HSE06@PBE run on LaYAl₂O₆ in No. 123, at 2.5 GPa finished: calculated band gap = 4.9 eV
PBEsol0 run on LiGeH₃O₃ in No. 33 finished: calculated smallest direct gap = 6.195 eV
r2SCAN+rVV10 run on V12AlSn3 in Pmmm, at 10 GPa finished: calculated band gap = 0.0 eV
PET-OMAD-S (machine-learned potential) run on Ru3Cu in Pmm2 (remark: without LO-TO splitting) finished: highest zone-center phonon frequency = 256 cm⁻¹
PBE+U run on CaPb₂V₂O₇ in No. 36 finished: lattice constant a = 21.56 Å, lattice constant b = 5.497 Å, lattice constant c = 5.598 Å
GGA-PBE run on AgCrSe₂ in No. 160 finished: density = 6.151 g/cm³, mean distance to the nearest neighbour = 2.548 Å, lattice constant a = 3.755 Å, lattice constant c = 21.07 Å, mean distance from the Se site to its first shell of neighbours = 2.628 Å [experiment: a = 3.663, c = 21.154 Å (ordered low-temperature rhombohedral phase, 341 K, neutron powder diffraction)]
GGA-PBEsol run on Ta₂MoCo₉ in No. 166, +1.6% uniaxial strain along [0001], other dimensions held (remark: doubtful) finished: energy relative to the unstrained cell = 4.508 meV/atom
GGA-PBEsol run on BiIn₃O₆ in No. 146, -2% biaxial strain in the (11-20) plane finished: lattice constant c = 14.44 Å, density = 8.102 g/cm³, mean distance to the nearest neighbour = 2.145 Å, shortest distance from O to its first shell of neighbours = 2.098 Å, longest distance from O to its first shell of neighbours = 2.442 Å, strain normal to the (11-20) plane = 1.951 %
GGA-PBEsol run on Ti₂Nb₂MoN₅ in No. 8 finished: shortest distance from Ti to its first shell of neighbours = 2.052 Å, longest distance from Ti to its first shell of neighbours = 2.165 Å
GLLB-SC run on natroxalate (NaCO₂), +1% uniaxial strain along [010] finished: calculated band gap = 5.7 eV
r²SCAN run on hexagonal CsMgCl₃, +1% biaxial strain in the (0001) plane finished: mean electron effective mass = 0.39 electron masses
r²SCAN run on Ni4Pt2Si3 in Amm2, +1% uniaxial strain along [010] finished: density of states within about 0.2 eV of the Fermi level = 0.227 states/eV per atom